formula; symmetry; case; method; remark; result; experiment
fcc Ir; Fm-3m; -; PBE; -; electronic density of states near the Fermi level (within about 0.4 eV) 0.998 states/eV per atom; -
Y2InGaO6; P-6m2; +1% uniaxial strain along [11-20]; PBEsol; -; average volume per atom 13.2 A^3/atom; -
GeSnSi₄N₈; No. 1; under uniaxial strain of -2.4% in the [100] direction; SevenNet-l3i5 (machine-learned potential); -; average volume per atom 10.9 A^3/atom; -
Mn; Fm-3m; started as fcc; PBEsol; -; average volume per atom 10.4 A^3/atom; Mn (I-43m): volume = 12.21 Å³/atom (298 K, diffraction)
WMoS2Se2; P-6m2; -1.5% biaxial strain in the (0001) plane; GFN1-xTB (tight binding); -; calculated E_gap 1.41 eV; WMoS2Se2 (alloy, P63/mmc): optical gap = 1.74 eV (nanostructure, UV-Vis absorbance)
ordered Sn₁.₅Ge₁.₅N₄; No. 166; -; SevenNet-0 (machine-learned potential); -; K_0 172 GPa; -
ordered In₀.₅Al₁.₅O₃; No. 146; -; MACE-MPA-0 (machine-learned potential); -; K_0 202 GPa; -
BaSnHf₂O₆ (barium tin hafnium oxide); No. 25; biaxially strained by -0.8% in the (001) plane; r2SCAN; doubtful; directionally averaged hole effective mass (harmonic mean) 2.198 m₀; -
GeSiO4; F-43m; at 5 GPa; PET-OMat-S (machine-learned potential); -; lowest zone-center optical phonon frequency (negative if imaginary) -163.0 cm^-1; -
Zr₄WC₅ (zirconium tungsten carbide); No. 166; biaxially strained by +1% in the (0001) plane; LAK; -; electronic density of states near the Fermi level (within about 0.2 eV) 0.203 states/eV per atom; -
In₂GaAlS₆ (indium gallium aluminum sulfide); No. 187; at 2 gigapascals; PBEsol; -; calculated smallest valence-to-conduction band gap at the same k-point 0.510 eV; -
CsMnI₃ (cesium manganese iodide); No. 194; shear strain of +1.2% between the [11̄00] and [0001] directions; PBE; -; magnetic moment per atom 0.00 μ_B/atom; -
SrCaHf2O6; I-42m; -; GLLB-SC; -; average electron effective mass 0.87 m₀; -
NaLiNb₂O₆ (sodium lithium niobium oxide); No. 146; under uniaxial strain of -0.8% in the [0001] direction; r2SCAN; -; "lattice constant a 5.339 Å; c lattice constant 13.75 Å; calculated density 4.574 g cm⁻³; mean nearest-neighbor separation 1.952 Å; d_min(Na–first shell) 2.275 Å; longest Na–neighbour distance in the first coordination sphere 2.480 Å"; -
Zr3Mn2Ge6; Pmmn; -; PBE; -; average volume per atom 17.1 A^3/atom; -
ordered Cd₀.₂Zn₀.₈O; No. 8; biaxially strained by -1.6% in the (001) plane; PBEsol; -; "lattice constant a 10.75 Å; unit-cell parameter b 3.224 Å; c lattice constant 8.121 Å; calculated density 6.044 g cm⁻³; mean nearest-neighbor separation 1.985 Å; d_min(Zn–first shell) 1.948 Å"; -
ZnNaHCl₂; No. 47; at 10 gigapascals; PBE; -; "lattice constant a 3.275 Å; unit-cell parameter b 3.351 Å; c lattice constant 6.747 Å; calculated density 3.594 g cm⁻³; mean nearest-neighbor separation 2.209 Å; d_min(Zn–first shell) 1.638 Å"; -
NbP (niobium phosphide); No. 109; +3% biaxial strain parallel to (110), zero out-of-plane strain; PBEsol; -; lowest zone-center optical phonon frequency (negative if imaginary) 171.9 cm^-1; -
Mg₃Sb₂P₄; No. 215; biaxially strained by +2.4% in the (001) plane; MACE-MPA-0 (machine-learned potential); -; average volume per atom 26.0 A^3/atom; -
intermetallic Li₂AgBi; No. 63; -; PBE; -; average volume per atom 21.8 A^3/atom; Li2AgBi (F-43m): volume = 19.10 Å³/atom (diffraction)
PbSi₇C₄Ge₄; No. 156; at 7.5 gigapascals; LAK; -; electronic density of states near the Fermi level (within about 0.4 eV) 0.246 states/eV per atom; -
Fe₂SbPSe₆; -; nanosheet, +3% in-plane biaxial strain; revPBE; -; magnetic moment per atom 0.18 μ_B/atom; -
intermetallic FeIr₃Sn₄; No. 146; biaxially strained by +0.8% in the (0001) plane; RPBE; "not the ground state; doubtful: it includes the strain energy of another functional's geometry"; ΔE vs. the undeformed cell -3.723 meV per atom; -
YAl₄N₅ (yttrium aluminum nitride); No. 166; -; PET-MAD-S 1.6 (machine-learned potential); -; enthalpy of formation -1.40 eV/atom; -